HSE06 predicts that CsIrO2 [P-3m1] has a calculated energy gap of 2.33 eV. r2SCAN predicts that Ta2Al3Co3 [C222] (remark: doubtful) has a cell volume per atom of 13.9 Å³/atom. HSE06+D3(BJ) gives TiSTe [P-6m2] (at a pressure of 4.5 GPa) a magnetic moment per atom of 0.06 μB per atom. In experiments on Cu3V2O8 (P-1), a = 5.185, b = 5.345, c = 6.51 Å (triclinic, powder XRD, on the paper's own axes) and the density is 4.5 g/cm³ (mcbirneyite, calculated from X-ray cell). HSE06 gives copper(II) orthovanadate (Cu3V2O8) [P-1] an a-axis length of 5.104 Å, a lattice constant b of 5.750 Å, a cell parameter along the c axis of 6.482 Å, a D_calc of 4.215 g/cc and an average nearest-neighbor distance of 1.747 Å. HSE06 predicts that ZrTiW2N2 [Amm2] has a D(E) averaged from about 0.2 eV below to about 0.2 eV above E_F of 0.532 states/eV per atom. PBEsol gives Cs2AuBr [P4/mmm] a cell volume per atom of 37.5 Å³/atom. PBEsol predicts that barium zincate (BaZnO2) [P3121] (-3.6% [0001] uniaxial strain, lateral dimensions fixed) has a static ε_r of 13.2. r2SCAN+rVV10 gives RuNiGe [P4/nmm] a D(E) averaged from about 0.2 eV below to about 0.2 eV above E_F of 0.528 states/eV per atom, a spin polarization near E_F of -44.97 % and a largest local magnetic moment (spin contribution) of 1.163 Bohr magnetons. PBEsol gives CdHgMg5S7 [R3m] a CBM effective mass of 0.21 m_e. HSE06 gives Al3BP4 [P-4m2] a calculated energy gap of 1.72 eV. PBEsol+DMFT predicts that Y3Ni2Ag [P4/mmm] has a calculated energy gap of 0.00 eV. LAK predicts that MnRh2Al [Fm-3m] has a formation energy per atom of -0.87 eV/atom.